Computed values

- Ti3WIr2 (P4/mmm), (110) surface, 8.8 Å film: HSE DOS near EF (about ±0.2 eV) 0.592 states/eV per atom
- As4Sc5Se (I4/m): PET-OMat-S (machine-learned potential) cell volume per atom 20.7 A^3/atom
- MoRu2 (P6_3/mmc), (0001) surface, t_film = 13.0 Å: GGA-PBEsol surface energy σ 2.40 J m⁻²
- Al5As4Sb (Cm), Te substituting for As (site 2 of 4), 1 in 20: GGA-PBEsol (remark: doubtful) energy of substitution 0.90 eV
- Fe3MnPt (Fmm2): LDA (remark: doubtful: the cells may differ in a second way, such as a distortion that only some of them made, so their differences needn't come from the stated change) net spin moment 2.06 Bohr magnetons per atom
- CaGa2Ge2Sr2 (Immm), neutral calcium antisite on the strontium site, 35-atom host supercell: HSE DOS near EF (about ±0.4 eV) 0.240 states/eV per atom
- AlSbTe3 (P2_1/m), (010) surface, t_film = 8.1 Å: HSE calculated Eg^dir 1.782 eV
- Mg2Pt9Ru (P4/mmm), silver-on-platinum substitution (site 3 of 4), 1/18 substitution: HSE12 DOS near EF (about ±0.4 eV) 0.467 states/eV per atom
- AlCaPt2Sc (I-4m2), neutral aluminum vacancy, 45-atom host supercell: r²SCAN DOS near EF (about ±0.4 eV) 0.529 states/eV per atom
- MnSe (P6_3mc), (10-10) surface, t_film = 7.2 Å: HSE (remark: not the ground state) maximum local spin moment 4.561 Bohr magnetons
- O3Te (R-3c), (10-10) surface, t_film = 5.7 Å: r²SCAN surface energy σ 1.36 J m⁻²
- AlMg3Zn8 (R3m): HSE formation energy -0.05 eV per atom
- AuGaLa6 (C2/m): r²SCAN+rVV10+SOC DOS near EF (about ±0.4 eV) 0.968 states/eV per atom
- Br2F4Rb2Se (I4/mmm), cesium-on-rubidium substitution, 1/8 substitution: GGA-PBEsol energy of substitution -0.05 eV
- CoNi2Zn (R-3m), (10-10) surface, 4.3 Å film: HSE calculated Eg 0.00 eV
- Mg4Pt5Al (P4/mmm), Zn substituting for Al, 1 in 4: GGA-PBEsol energy of substitution 0.90 eV
- Sc5Cu4Al (P4/mmm), (101) surface, 12.6 Å film: GGA-PBEsol (remark: doubtful) DOS near EF (about ±0.2 eV) 0.873 states/eV per atom
- CaAl4O7 (C2/c), C substituting for O (site 1 of 4), 1 in 28: HSE cell length a 13.08 Å, b-axis lattice constant 8.896 Å, lattice constant c 5.431 Å, average bond length at the dopant site (2 nearest neighbors) 1.935 Å, volumetric strain based on volume per atom 1.411 %
- Ir3Ru (I4/mmm), iron-on-iridium substitution (site 2 of 2), 1/24 substitution: TM (remark: doubtful: it includes the strain energy of another functional's geometry) energy of substitution 0.12 eV
- AlMg3Sc4 (P4/mmm), (110) surface, t_film = 12.3 Å: vdW-DF2 DOS near EF (about ±0.2 eV) 1.328 states/eV per atom
- Ca3PdAl3Ge2 (P-62m), (10-10) surface, 6.0 Å film: WC (remark: doubtful) DOS near EF (about ±0.2 eV) 1.041 states/eV per atom
- NiSc (Pm-3m): r²SCAN cell volume per atom 15.6 A^3/atom [observed: volume 15.94 Å³/atom (diffraction)]
- CrPt5, film, in (010) orientation,, ≈12 Å thick, Pt → Ni substitution at the outermost Pt sites: r²SCAN (remark: doubtful) work function 4.35 eV
- Ga2I6Sn (R3): r²SCAN+D3(BJ) directional harmonic mean hole mass ⟨1/mh*⟩⁻¹ 1.200 m_e
- ordered Hf0.5Ti1.5Mn (P4/mmm): HISS DOS near EF (about ±0.2 eV) 0.631 states/eV per atom
- CoCu10PdPt2 (Pm): GGA-PBEsol crystal density 11.53 g/cm^3, average nearest-neighbor distance 2.519 Å, cell length a 4.521 Å, b-axis lattice constant 2.612 Å, lattice constant c 14.61 Å, conventional unit cell angle β 95.93 deg
- ordered SrMg0.5Zn0.5 (Fm-3m), (110) surface, t_film = 5.6 Å: r²SCAN (remark: doubtful) DOS near EF (about ±0.2 eV) 0.701 states/eV per atom
- S2Se2V5 (C2/m): MACE-MPA-0 (machine-learned potential) frequency of the highest optical mode at Γ in the computed cell 288.4 cm^-1, mixing energy relative to V5Se4 and V5S4 in the I4/m structure 4.506 meV per atom
- FrH3K2 (P-3m1): HSE calculated Eg 3.35 eV
- S4Se2Sn3 (C2/m): rev-vdW-DF2 (remark: doubtful) directional harmonic mean hole mass ⟨1/mh*⟩⁻¹ 0.480 m_e
- Ag2SrZn (R3m), neutral hydrogen interstitial defect, pure-element reservoirs, 32-atom supercell: LDA (remark: doubtful: it includes the strain energy of another functional's geometry) E_f -0.43 eV
- AlCo2Ni (I-4m2), neutral nickel antisite on the cobalt site (site 2 of 2), 32-atom host supercell: HSE DOS near EF (about ±0.4 eV) 0.338 states/eV per atom, spin polarization around the Fermi energy -19.32 %, total spin magnetic moment of the cell 28.45 Bohr magnetons, maximum local spin moment 1.954 Bohr magnetons